First-principles data

Cd2SSe in P3m1, bismuth substituting for selenium (Bi_Se), substituted fraction x = 1/9 by DFT-PBEsol -> substitution energy 2.6 eV
W2MoSi6 in C2/m, As substituting for Si (next to 3 Mo, 5 Si and 2 W), 1 in 18 by LAK -> density of states within about 0.4 eV of the Fermi level 0.133 states/eV per atom
FeNiSi2 in Pmn21, (010) surface, t_film = 10.6 Å by DFT (LDA) (remark: doubtful) -> density of states within about 0.2 eV of the Fermi level 0.858 states/eV per atom
BN in P-6m2, isolated sheet, number of layers: 3 by PBE0@PBE -> electron affinity 0.5 eV [experimental value: BN (cubic, F-43m): electron affinity -0.3 eV]
LiCdSn in P63/mmc, (11-20) surface, t_film = 9.6 Å by DFT-PBE (remark: doubtful: it includes the strain energy of another functional's geometry) -> surface energy 0.3 J/m²
In3NPAs in P3m1, neutral P-on-N antisite, 24-atom cell by DFT-r2SCAN -> mean outward shift of the defect site's first shell of neighbours 0.242 Å, largest shift of a host atom 0.276 Å
Al8C3SiGe2 in Cm by PET-MAD-S 1.6 (machine-learned potential) (remark: doubtful: the cell and its end members may not have kept one structure) -> energy of mixing from Al8C3Si3 and Al8C3Ge3 in the Cm structure -5.003 meV/atom
CuInSe2 in Pmn21 by PET-MAD-S 1.6 (machine-learned potential) -> bulk modulus 56 GPa [experimental value: CuInSe2 (chalcopyrite, I-42d): bulk modulus 62 GPa]
Hf4TiC5 in R-3m, neutral carbon-site vacancy (V_C) (site 2 of 3), simulation box of 40 atoms by DFT-r2SCAN -> mean outward shift of the defect site's first shell of neighbours 0.074 Å, largest shift of a host atom 0.080 Å
Na2HgO2 in I4/mmm, (100) surface, t_film = 6.9 Å by DFT-PBE -> mean distance to the nearest neighbour 2.073 Å, distance between the film's outermost nuclei 5.122 Å, shortest distance between two atoms 1.975 Å
In3Al2P4As in Cm, neutral native phosphorus interstitial (P_i), 30-atom cell, chemical potentials of the pure elements by DFT (LDA) (remark: doubtful: it includes the strain energy of another functional's geometry) -> formation energy 2.9 eV
rosiaite (PbSb2O6) by MACE-MPA-0 (machine-learned potential) -> elastic constant C44 34.21 GPa, Poisson's ratio (Hill average) 0.289, longitudinal speed of sound in a polycrystal 4.698 km/s, transverse speed of sound in a polycrystal 2.561 km/s, elastic Debye temperature 342.6 K
SiSn in F-43m, (110) surface, 8.5-Å-thick slab passivated with hydrogen by DFT-PBE (remark: doubtful: it includes the strain energy of another functional's geometry) -> surface energy relative to the bulk and H2 molecules 0.291 J/m²
Si3GeSn2 in P1, neutral Sn-on-Si antisite (site 4 of 6), 24-atom cell by DFT-HSE06 -> calculated widest gap near the Fermi level 0.412 eV, calculated gap between filled and empty levels 0.412 eV
VWCN in R3m, oxygen substituting for nitrogen (O_N), 25% O doping by DFT (LDA) -> density of states within about 0.4 eV of the Fermi level 0.523 states/eV per atom
Co3NiB2 in Cmmm, Pt substituting for Co (site 3 of 3), 5.56% Pt by DFT-PBEsol -> lattice constant a 4.200 Å, lattice constant b 6.987 Å, lattice constant c 7.006 Å, mean distance from the doped site to its 15 nearest neighbours 2.507 Å, change in volume per atom 1.924 %
GeAsSe, neutral arsenic-on-germanium antisite (As_Ge) (site 1 of 2) in a sheet, simulation box of 24 atoms by PBE+D3(BJ) -> ionization potential 4.2 eV
ZrTiO4 in Pmma by r²SCAN0 -> calculated smallest direct gap 4.788 eV [experimental value: ZrTiO4 (alloy, Pbcn): band gap 3.65 eV (diffuse reflectance at room temperature)]
Ti3Al2N5 in C2/m by DFT-r2SCAN -> density 4.912 g/cm³, mean distance to the nearest neighbour 2.041 Å, lattice constant a 9.874 Å, lattice constant b 2.920 Å, lattice constant c 7.227 Å, β of the conventional cell 119.7 °
NaLiY2Se4 in C2/m by DFT-PBEsol -> bulk modulus 43 GPa
Ga3AlAs4 in Cm, (010) surface, t_film = 10.2 Å by AM05 -> ionization potential 4.9 eV
MgCuAl2, (001)-oriented film, ≈11 Å thick, Al → In substitution at the outermost Al sites by r²SCAN+D4 (remark: doubtful) -> density of states within about 0.2 eV of the Fermi level 0.416 states/eV per atom
MgIn2Se4 in R-3m, sheet, 1 layer by r²SCAN+D4 -> ionization potential 5.6 eV
AuIn2 in Fm-3m, (111) surface, 3.9 Å film by DFT (LDA) -> calculated band gap 0.0 eV [experimental value: bulk AuIn2 (Fm-3m): band gap 0 eV (a metal, no gap)]
BeZn3O4 in I-42m, neutral zinc-site vacancy (V_Zn) (site 1 of 2), simulation box of 32 atoms by DFT-PBEsol -> net spin moment of the cell 2 μB, largest spin moment on one atom 0.335 μB
half-Heusler AuMnSn, neutral tin-on-manganese antisite (Sn_Mn), 24-atom cell, chemical potentials of the pure elements by DFT-PBE -> formation energy 0.3 eV
In3GaC6N12 in R3 by PBE+D4 -> hole mass (harmonic mean over directions) 1.966 m_e
zinc blende CdSe in F-43m by DFT (LDA) -> shear modulus (Hill average) 16.50 GPa, Young's modulus (Hill average) 45.08 GPa, elastic constant C11 68.96 GPa, elastic constant C12 49.74 GPa, elastic constant C44 23.70 GPa [experimental value: CdSe (F-43m): Young's modulus 53 GPa (film, on GaSb (211)B substrate, nanoindentation); CdSe (P63mc): shear modulus 15.29 GPa (polycrystal, 295 K, from pulse-echo speeds of sound)]
HfZr3O8 in I-42m, neutral fluorine in an interstitial position (F_i), simulation box of 24 atoms by HSE06@PBE -> calculated gap between filled and empty levels 3.091 eV, net spin moment of the cell 1 μB, largest spin moment on one atom 0.314 μB
WMo2S3Se3 in Cm by PBE+D3(BJ) -> volume 19 Å³ per atom
RuNiSi4 in P4/mmm, (101) surface, 6.4 Å film by DFT-PBE (remark: doubtful: it includes the strain energy of another functional's geometry) -> surface energy 1.1 J/m²
TiNbAl6 in P4/mmm by rev-vdW-DF2 -> density of states within about 0.4 eV of the Fermi level 0.331 states/eV per atom